Formula; Symmetry; Case; Theory; Result; observed
Ho2Ni3Ga9; Cmcm; -; GGA-PBE; "length of lattice vector a 12.83 Å; unit-cell parameter b 7.444 Å; lattice constant c 9.439 Å"; -
HfV5CN5; P3m1; under biaxial strain of -1.2% in the (0001) plane; r2SCAN meta-GGA; "length of lattice vector a 2.814 Å; lattice constant c 16.03 Å; density 7.783 g/cm³; nearest-neighbor distance averaged over all atoms 2.080 Å; d_min(V–first shell) 2.047 Å; d_max from V to its first coordination shell 2.094 Å"; -
Pb2ZrTiO6; Amm2; under biaxial strain of -2.25% in the (001) plane; GGA-PBE; "length of lattice vector a 3.923 Å; unit-cell parameter b 7.826 Å; density 7.237 g/cm³; nearest-neighbor distance averaged over all atoms 2.027 Å; d_min(Pb–first shell) 2.453 Å; d_max from Pb to its first coordination shell 3.009 Å"; -
TiSi2N4; I-42d; -; GGA-PBE; "length of lattice vector a 6.763 Å; lattice constant c 6.553 Å; density 3.546 g/cm³; nearest-neighbor distance averaged over all atoms 1.786 Å"; -
Mo3WTe8; Imm2; -; rev-vdW-DF2; "length of lattice vector a 3.535 Å; unit-cell parameter b 28.14 Å; lattice constant c 6.123 Å; density 8.139 g/cm³; nearest-neighbor distance averaged over all atoms 2.732 Å"; -
SnPtS2Se2; Pm; -; PBE+D3(BJ); "length of lattice vector a 6.415 Å; unit-cell parameter b 3.709 Å; lattice constant c 10.81 Å; density 6.920 g/cm³; nearest-neighbor distance averaged over all atoms 2.540 Å; conventional-cell β 90.04 °"; -
EuCdZnP2; P3m1; under biaxial strain of +1.5% in the (11-20) plane; GGA-PBEsol; "length of lattice vector a 4.195 Å; lattice constant c 6.955 Å; density 6.214 g/cm³; nearest-neighbor distance averaged over all atoms 2.605 Å; d_min(Zn–first shell) 2.490 Å; d_max from Zn to its first coordination shell 2.774 Å"; -
Ni2Te3O8; C2/c; -; PBE+U; "length of lattice vector a 12.59 Å; unit-cell parameter b 5.295 Å; lattice constant c 11.62 Å; conventional-cell β 98.50 °"; a = 12.407, b = 5.207, c = 11.509 Å (single crystal, single-crystal X-ray diffraction, on the paper's own axes)
MgSiNSb; P3m1; -; GGA-PBEsol; "length of lattice vector a 3.753 Å; lattice constant c 6.412 Å; density 3.995 g/cm³; nearest-neighbor distance averaged over all atoms 2.040 Å; d_min(N–first shell) 1.709 Å; d_max from N to its first coordination shell 1.709 Å"; -
Hf2ZrTiSe8; P-3m1; -; r²SCAN+D3(BJ); "length of lattice vector a 3.711 Å; lattice constant c 24.56 Å; density 6.395 g/cm³; nearest-neighbor distance averaged over all atoms 2.643 Å; d_min(Ti–first shell) 2.587 Å; d_max from Ti to its first coordination shell 2.587 Å"; -
ScInO3; P63/mmc; at 4.5 GPa; GGA-PBEsol; "length of lattice vector a 3.457 Å; lattice constant c 12.06 Å; density 5.529 g/cm³; nearest-neighbor distance averaged over all atoms 2.085 Å; d_min(O–first shell) 1.996 Å; d_max from O to its first coordination shell 2.186 Å"; -
Hf2ZrNbO8; Amm2; under biaxial strain of -0.5% in the (010) plane; GGA-PBEsol; "length of lattice vector a 3.538 Å; unit-cell parameter b 7.141 Å; lattice constant c 10.15 Å; density 8.661 g/cm³; nearest-neighbor distance averaged over all atoms 2.052 Å; d_min(Nb–first shell) 2.016 Å"; -
NbVN2; Pmm2; +0.75% biaxial strain in the (001) plane; GGA-PBEsol; "length of lattice vector a 2.770 Å; unit-cell parameter b 2.860 Å; lattice constant c 4.873 Å; density 7.393 g/cm³; nearest-neighbor distance averaged over all atoms 2.121 Å; d_min(N–first shell) 2.092 Å"; -
InGa3O6; Cm; -; GGA-PBE; "length of lattice vector a 12.55 Å; unit-cell parameter b 3.159 Å; lattice constant c 6.134 Å; density 5.923 g/cm³; nearest-neighbor distance averaged over all atoms 1.930 Å; conventional-cell β 104.5 °"; -
HfTi2GeO8; P2/m; -; GGA-PBE; "length of lattice vector a 4.644 Å; unit-cell parameter b 3.034 Å; lattice constant c 9.323 Å; density 6.001 g/cm³; nearest-neighbor distance averaged over all atoms 1.962 Å; conventional-cell β 90.28 °"; -
La2CdMoO6; R-3; under biaxial strain of -3% in the (0001) plane; GGA-PBEsol; "length of lattice vector a 5.740 Å; lattice constant c 14.02 Å; density 7.251 g/cm³; nearest-neighbor distance averaged over all atoms 2.080 Å; d_min(La–first shell) 2.305 Å; d_max from La to its first coordination shell 2.305 Å"; -